RPBE predicts that zinc-blende SiSn (remark: without LO-TO splitting) has a top zone-centre optical mode of 329 cm-1.

PET-OMat-S (machine-learned potential) gives a nanosheet of ScBCO (using the InBCO cell parameters) (remark: without LO-TO splitting) a top zone-centre optical mode of 750 cm-1.

PET-OMat-S (machine-learned potential) predicts that YSn3 [Fm-3m] (at 1 GPa) (remark: without LO-TO splitting) has a top zone-centre optical mode of 107 cm-1.

PET-OMat-S (machine-learned potential) predicts that Cu3Co2Ni [P-3m1] (remark: without LO-TO splitting) has a top zone-centre optical mode of 267 cm-1.

PBEsol predicts that NbMo2 [P-3m1] (under biaxial strain of +2.4% in the (0001) plane) (remark: without LO-TO splitting) has a top zone-centre optical mode of 225 cm-1.

PET-OMAD-S (machine-learned potential) gives CdZnAsI [R3m] ((0001) in-plane biaxial strain of -3%, no out-of-plane cell relaxation) (remark: without LO-TO splitting) a top zone-centre optical mode of 266 cm-1.

PET-OMAD-S (machine-learned potential) gives t-Te (remark: without LO-TO splitting) a top zone-centre optical mode of 130 cm-1. In experiments on it, the highest zone-centre phonon is 142 cm⁻¹ (crystalline tellurium, Raman scattering).

PET-OMat-S (machine-learned potential) predicts that HfTiSe4 [P-4m2] (remark: without LO-TO splitting) has a top zone-centre optical mode of 237 cm-1.

PBEsol gives In2PAs [P-4m2] (under biaxial strain of +1.2% in the (001) plane) (remark: without LO-TO splitting) a top zone-centre optical mode of 290 cm-1.

MACE-MPA-0 (machine-learned potential) gives Cd2PI [P3m1] (+1% uniaxial strain along [11-20]) (remark: without LO-TO splitting) a top zone-centre optical mode of 294 cm-1.

CHGNet 0.3.0 (machine-learned potential) gives a nanosheet of Bi2Se3 (remark: without LO-TO splitting) a top zone-centre optical mode of 115 cm-1.

PET-OMAD-S (machine-learned potential) gives In4Ga2P3Sb3 [P3m1] (remark: without LO-TO splitting) a top zone-centre optical mode of 335 cm-1.

PBE+D3(BJ) predicts that Bi3Te2S [P-3m1] (under biaxial strain of -1.6% in the (0001) plane) (remark: without LO-TO splitting) has a top zone-centre optical mode of 217 cm-1.

PBEsol predicts that LiNbO2 [P63/mmc] (under biaxial strain of -1% in the (11-20) plane) (remark: without LO-TO splitting) has a top zone-centre optical mode of 713 cm-1.

PBE+D3(BJ) gives InGaSSe [R3m] (under biaxial strain of -0.8% in the (0001) plane) (remark: without LO-TO splitting) a top zone-centre optical mode of 297 cm-1.

r2SCAN predicts that ZrBeSi [P63/mmc] (remark: without LO-TO splitting) has a top zone-centre optical mode of 676 cm-1.

LDA predicts that MoP [P-6m2] (-0.8% biaxial strain in the (0001) plane) (remark: without LO-TO splitting) has a top zone-centre optical mode of 426 cm-1. In the lab, unstrained MoP (P-6m2) shows a highest zone-centre phonon of 409 cm⁻¹ (single crystal, Raman at room temperature).

MACE-MPA-0 (machine-learned potential) predicts that Li2NbAsO6 [R3] (remark: without LO-TO splitting) has a top zone-centre optical mode of 689 cm-1.

PBEsol predicts that GaAlP2 [P-4m2] (uniaxially strained by +0.75% along [001]) (remark: without LO-TO splitting) has a top zone-centre optical mode of 431 cm-1.

SevenNet-l3i5 (machine-learned potential) gives paraelectric LiNbO3 [R-3c] (remark: without LO-TO splitting) a top zone-centre optical mode of 834 cm-1. Experiment gives LiNbO3 (R-3) a highest zone-centre phonon of 738 cm⁻¹ (powder, Raman scattering).

PBEsol predicts that ScMg2Se3F [P-6m2] (under biaxial strain of +1.5% in the (0001) plane) (remark: without LO-TO splitting) has a top zone-centre optical mode of 338 cm-1.

SevenNet-0 (machine-learned potential) gives HfZr3S8 [Amm2] (remark: without LO-TO splitting) a top zone-centre optical mode of 317 cm-1.

SevenNet-l3i5 (machine-learned potential) gives MnFePtNi [Pmmm] (remark: without LO-TO splitting) a top zone-centre optical mode of 230 cm-1.

PBE gives LuTaO4 [P-4m2] (remark: without LO-TO splitting) a top zone-centre optical mode of 648 cm-1.